First-principles data

r2SCAN+rVV10 gives Ba3Sb2O in Cmcm, no. 63 a volume of 34 Å³ per atom. When Ba3Sb2O (Pbam) is measured, the volume is 33.35 Å³/atom (293 K, diffraction).
r²SCAN predicts that Li3Ni4Sn2 in P-3m1 has a volume of 13 Å³ per atom.
r2SCAN+rVV10 gives KPbP in P63mc a volume of 31 Å³ per atom.
r²SCAN predicts that HfCu2 in I4/mmm has a volume of 15 Å³ per atom.
r²SCAN predicts that Sc2Mg4C in R-3m, no. 166 has a volume of 21 Å³ per atom.
r²SCAN predicts that CaAs2O6 in P63/mcm has a volume of 12 Å³ per atom.
r²SCAN predicts that anosovite-type tantalum(V) nitride has a volume of 13 Å³ per atom. As measured, it has a volume of 12.82 Å³/atom (diffraction).
optB86b-vdW predicts that Sb4SiTe7 in P-3m1, no. 164 has a volume of 31 Å³ per atom.
r²SCAN predicts that Zr8CN7 in Fm-3m, no. 225 (no spin) has a volume of 12 Å³ per atom.
r²SCAN predicts that Nb2Mo3Ga3 in P6_3/mcm, no. 193 has a volume of 16 Å³ per atom.
r²SCAN predicts that Sc3TaN4 in Cmmm, no. 65 has a volume of 11 Å³ per atom.
r²SCAN predicts that Ta8Zn in I4/mmm, no. 139 has a volume of 18 Å³ per atom.